{"compound": "Ca2NbO3", "space_group": "C2/m", "method": "GGA-PBEsol", "volume [Å³/atom]": 12.1}
{"compound": "Mn2VO4", "space_group": "C2/m", "system": "in the unit cell of Zn2VO4", "method": "HSE", "largest spin moment on one atom [μB]": 4.038}
{"compound": "germanium monohydride (GeH)", "space_group": "R-3m", "method": "DFT-LDA", "remark": "doubtful: it relaxed to a cell whose proportions differ from the given one's by over 8%", "volume [Å³/atom]": 14.1}
{"compound": "plumbic chloride (PbCl4)", "space_group": "C2/c", "system": "under an applied pressure of 4.5 GPa", "method": "r²SCAN+D3(BJ)", "lowest optical phonon at the zone centre (negative if imaginary) [cm⁻¹]": 40.96}
{"compound": "BaAg2SiS4", "space_group": "I222", "method": "HSE", "calculated band gap [eV]": 1.96, "observed": "BaAg2SiS4 (tetragonal, I-42m): band gap = 2.2 eV"}
{"compound": "KZnP", "space_group": "P-6m2", "method": "DSH", "calculated smallest direct gap [eV]": 1.769}
{"compound": "TiTa2C3", "space_group": "Immm", "system": "in the unit cell of HfTa2C3", "method": "GGA-PBEsol", "remark": "without LO-TO splitting", "top optical phonon [cm-1]": 625}
{"compound": "Ta3NbW2", "space_group": "P4/mmm", "method": "GGA-PBEsol", "bulk modulus [GPa]": 232}
{"compound": "CaYCu2Ga4", "space_group": "Amm2", "method": "r²SCAN", "density of states within about 0.2 eV of the Fermi level [states/eV per atom]": 0.268}
{"compound": "TaPt3", "space_group": "Fmmm", "method": "HSE", "volume [Å³/atom]": 15.5, "observed": "TaPt3 (Pmmn): volume = 15.39 Å³/atom (diffraction)"}
{"compound": "Ba6Se3TeS2", "space_group": "C2/m", "system": "-2% (001) biaxial strain", "method": "B3LYP", "calculated band gap [eV]": 3.02}
{"compound": "Hf3Ti5In2", "space_group": "C2", "method": "optB88-vdW", "density of states within about 0.4 eV of the Fermi level [states/eV per atom]": 1.272}
{"compound": "Nb2WO8", "space_group": "Cm", "method": "HSE", "calculated smallest direct gap [eV]": 3.606}
{"compound": "Ga3AsSb2", "space_group": "P3m1", "system": "at 8 GPa", "method": "HISS+SOC", "calculated smallest direct gap [eV]": 0.419}
{"compound": "Ga4AsP3", "space_group": "Cm", "method": "GGA-PBEsol", "volume [Å³/atom]": 20.7}
{"compound": "KLuRuH6", "space_group": "F-43m", "method": "r²SCAN+D3(BJ)-ATM", "lowest optical phonon at the zone centre (negative if imaginary) [cm⁻¹]": 88.62, "mean electronic relative permittivity": 4.876, "long-wavelength refractive index (mean over directions)": 2.208, "birefringence (extraordinary less ordinary index)": 0.000}